CaO in Pm-3m
functional: HSE06
computed band gap: 4.48 eV
measured: CaO (NaCl type, Fm-3m): band gap = 7.0 eV (approximate value)

Ga3Al3Sb2PAs3 in Cm, +3% strain applied along the [100] axis
functional: GW (G0W0@r2SCAN)
computed band gap: 1.53 eV

Ba3SrZn2O6 in C2
functional: HSE06
computed band gap: 2.26 eV

CaReSb2 in P4/nmm, with the lattice vectors of CaMnSb2
functional: HSE06
computed band gap: 0.00 eV

Sr2Mg2SiGa in P21/m
functional: HISS
computed band gap: 0.00 eV

Co2Fe2Ni3 in Cm, with the lattice vectors of Co2Pd2Ni3
functional: HSE06
computed band gap: 0.00 eV

Pb2H3Br in P-3m1
functional: vdW-DF-cx+U+SOC
computed band gap: 0.00 eV

SrMgAg2Au3 in C2
functional: r2SCAN
computed band gap: 0.00 eV

27H-SiC, -0.5% (0001) biaxial strain
functional: HSE06
computed band gap: 2.84 eV
measured: unstrained SiC (α, P63mc): band gap = 3.0 eV (300 K)

Ba2LaTaO6 in P21/c, +1.2% biaxial strain in the (010) plane
functional: HSE06
computed band gap: 5.08 eV

ZrNb2Ti3Ge2Si in Amm2, +2.4% (010) biaxial strain
functional: LDA
computed band gap: 0.00 eV

Mn3Si in Pm-3m, with the lattice vectors of Mn3Ge
functional: TM
computed band gap: 0.00 eV
measured: unstrained Mn3Si (Fm-3m): band gap = 0 eV (a metal, no gap)

LiCd2GaTe4 in I-42m
functional: DD-r2SCANH
computed band gap: 2.41 eV

AgAuN2O6 in P2
functional: sX-LDA
computed band gap: 3.09 eV

Ta2AlC MAX phase in P6_3/mmc
functional: LDA
computed band gap: 0.00 eV
measured: band gap = 0 eV (211 MAX phase, a metal, no gap)

Hf3CdC in Cmcm
functional: HSE06
computed band gap: 0.00 eV

BaSrCa4P2Sb2 in I4mm
functional: PBEsol
computed band gap: 1.49 eV

V2CrMo in P4/mmm
functional: HSE06
computed band gap: 0.00 eV

Br in Cmce, at 4 gigapascals
functional: r2SCAN+rVV10
computed band gap: 1.74 eV

Mn2Ge in P6_3/mmc
functional: LDA
computed band gap: 0.00 eV

W2Mo2S5Te3 in P3m1
functional: HSE06+D3(BJ)
computed band gap: 0.35 eV

Rh2Ni3 in Immm
functional: PBEsol
computed band gap: 0.00 eV

La4BiS7 in P-4m2
functional: HISS
computed band gap: 0.00 eV

Ru3AgCu2 in P3m1
functional: PBEsol+DMFT
computed band gap: 0.00 eV

SrBiFeNbO6 in R3
functional: B1WC
computed band gap: 2.32 eV

BaLuCuTe3 in Cmcm
functional: PBEsol
computed band gap: 0.33 eV

PdCu2Zn2 in R-3m, with the lattice vectors of PdAu2Zn2
functional: r2SCAN+SOC
computed band gap: 0.00 eV

thortveitite-type Sc2Ge2O7
functional: HSE06
computed band gap: 6.38 eV

TiAgAl3 in P3m1, at 10 gigapascals
functional: OFR2
computed band gap: 0.00 eV

HfZr3Si8 in Cm, Imm2 order
functional: HSE12
computed band gap: 0.00 eV

Ag8In3Sn in R3m
functional: HSE12
computed band gap: 0.00 eV

BaSeCl in C2/m, with the lattice vectors of BaSCl
functional: sX-LDA
computed band gap: 2.38 eV